Computed values

1T-SnSe2 was studied in G₀W₀@r2SCAN, where its computed fundamental band gap from G₀W₀ equals 1.09 eV. In the lab, it shows a band gap of 1.2 eV (300 K, optical absorption). ordered Ta0.5Nb0.5O2 [I41/a, no. 88] was studied in r²SCAN, where its shear modulus equals 96 GPa and its Young's modulus E equals 255 GPa. Within r2SCAN+rVV10, a (102)-oriented Cd3BeSe4 surface [I-42m, no. 121] is found to have an ionisation energy of 6.0 eV. Within DD-r2SCANH with spin-orbit coupling, SiSeS [P21/c, no. 14] is found to have an Eg^dir − Eg (DD-r2SCANH) of 0.08 eV. Pm3Au5 [P-62m, no. 189] was studied in r²SCAN, where its formation energy from the elements equals -0.9 eV/atom. Within r2SCAN+rVV10, Gd3Pd4Si4 [Immm, no. 71] is found to have a formation energy from the elements of -1.0 eV/atom. Within r²SCAN, CaMoO4 [P4/nbm, no. 125] is found to have a volumetric mass density of 4.33 g/cm3, a decomposition energy (negative if stable) of 43 meV per atom and a cohesive energy of the solid of 5.89 eV/atom. Measurements on CaMoO4 (I41/a) find a density of 4.255 g/cm³ (single crystal, 298 K). Within r²SCAN, the (11-22) surface of YRu2O6 [P-31m] is found to have a surface energy σ of 1.3 J/m^2. Within BEEF-vdW, on RPBE's structures, a (110)-oriented Heusler Co2FeGa surface (slab: large) is found to have an E_ads(N) from BEEF-vdW of -0.43 eV, an E_ads(O) from BEEF-vdW of -0.44 eV and a BEEF-vdW adsorption energy of N relative to that of O of 0.01 eV. Within r²SCAN, MnZn5 [Cmmm, no. 65] is found to have a formation energy from the elements of -0.1 eV/atom. LiCaAlF6 [P-31c] was studied in r2SCAN, quasi-harmonic to first order, where its mean linear thermal expansion coefficient at room temperature from r2SCAN equals 12.5 ppm/°C, its average linear thermal expansion coefficient from 300 to 1000 K calculated with r2SCAN equals 14.8 ppm/°C, its average Grüneisen parameter at room temperature (r2SCAN) equals 0.94 and its r2SCAN thermal pressure coefficient at room temperature equals 2.68 MPa/K. In the lab, LiCaAlF6 (P-31c) shows a linear thermal expansion coefficient of 3.6 10⁻⁶/K (trigonal, single crystal, along c). Within HSE06, Ag3Hg2In3Te8 [P-4, no. 81] is found to have a computed band gap Eg of 0.5 eV. Cs3MgF5 [I4/mcm, no. 140] was studied in HSE06, where its computed band gap Eg equals 7.1 eV. Within r²SCAN, the (114) surface of MnFe2B4 [Immm] is found to have a surface energy σ of 2.2 J/m^2. Within r2SCAN+rVV10, As2Te2S [R-3m] is found to have a vacuum level offset ΔE_vac between the two sides of an isolated layer of 0.00 eV. Zr2IrZn [Fm-3m, no. 225] was studied in r2SCAN, harmonic, where its softest optical mode frequency at the Γ point (r2SCAN, negative for an unstable mode) equals 72 cm⁻¹, its ω_max(Γ) (r2SCAN, no LO-TO splitting) equals 190 cm⁻¹, its r2SCAN frequency of the softest cell-doubling mode (imaginary shown as negative) equals -81 cm⁻¹, its r2SCAN most negative phonon frequency (0 if no imaginary modes) equals -81 cm⁻¹ and its maximum phonon frequency (r2SCAN) equals 245 cm⁻¹. AuSe2 [P21/m] was studied in r2SCAN+rVV10, where its shear modulus equals 20 GPa and its Young's modulus E equals 50 GPa. K4Zr5O12 [P-3m1] was studied in HSE06, where its computed band gap Eg equals 4.7 eV. NbTe2 [P21/m, no. 11] (treated as non-magnetic) was studied in r2SCAN+rVV10, where its volume per atom equals 28 A^3/atom. Experiment gives NbTe2 (C2/m) a volume of 26.20 Å³/atom (diffraction). The (100) surface of Ni5S8 [F-43m] was studied in the study of adsorption in HSE06+D4 (starting from r2SCAN's structures), where its H adsorption energy (HSE06+D4) equals -0.39 eV, its E_ads of CO (HSE06+D4) equals -0.59 eV and its difference in adsorption energies (H minus CO) at the HSE06-D4 level equals 0.20 eV. a (10-1)-oriented NiRhP6 surface [C2/m, no. 12] was studied in RPBE, where its nitrogen adsorption energy calculated with the RPBE functional equals 0.26 eV. Within r²SCAN, Zr2NiGa8 [P4/mmm, no. 123] is found to have a magnetic moment per atom of 0.0 μ_B/atom. Within r²SCAN, Ti5S8 [C2/m, no. 12] (remark: the magnetic order is undecided) is found to have a maximum magnetic moment on an individual atom of 0.20 Bohr magnetons, a μ_0M_s of 0.00 T, a magnitude of the spin polarisation of the Fermi-level density of states of 0.00 % and an energy change from FM to the most stable non-FM ordering of -2 meV per magnetic atom. Within a search for surface states (r2SCAN), chalcopyrite ZnSiAs2 (remark: may differ on a face or cut of like energy) is found to have a computed energy depth to which empty surface states extend into the bandgap of 0.76 eV, a computed in-gap extent of occupied surface states above the bulk VBM of 0.00 eV and a computed part of the energy gap Eg taken up by surface states of 0.76 eV. C on N's site in AlN [Fm-3m] was studied in r2SCAN, against HSE06's band edges, where its depth of the defect's deepest level from the nearer band edge equals 1.08 eV and its dopant acceptor level above the VBM equals 1.08 eV. Within r²SCAN, Zr10Sn7 [P-31m, no. 162] is found to have a computed band gap Eg of 0.0 eV. Fe5Zn4 [I4/mmm] was studied in r²SCAN, where its maximum magnetic moment on an individual atom equals 2.80 Bohr magnetons, its μ_0M_s equals 1.34 T, its magnitude of the spin polarisation of the Fermi-level density of states equals 42 % and its energy change from FM to the most stable non-FM ordering equals 98 meV per magnetic atom. Within the study of a defect in HSE06 (with r2SCAN's lattice and size correction), Ti on the Cd site in Cd2ZnTe2Se [Cmc21, no. 36] is found to have a HSE06 donor ionization energy of 0.85 eV and a HSE06 trap depth of the deepest defect level, relative to the nearest band edge of 0.84 eV. CdZn15Be16Se32 [I-4] was studied in B3LYP, where its volume per atom equals 21 A^3/atom. Within r²SCAN, Fe7Au [Im-3m] is found to have a magnetic moment per atom of 2.5 μ_B/atom. Within HSE06, Pb4SnTeS4 [R3m, no. 160] is found to have a computed min. direct gap of 0.65 eV and a computed band gap including spin-orbit coupling of 0.20 eV. a (10-10)-oriented KMo3Se3 surface [P63/m, no. 176] was studied in the study of adsorption in HSE06+D4 (starting from r2SCAN's structures) (remark: at this coverage), where its H adsorption energy (HSE06+D4) equals 0.97 eV, its E_ads of OH (HSE06+D4) equals 0.44 eV and its difference in adsorption energies (H minus OH) at the HSE06-D4 level equals 0.53 eV.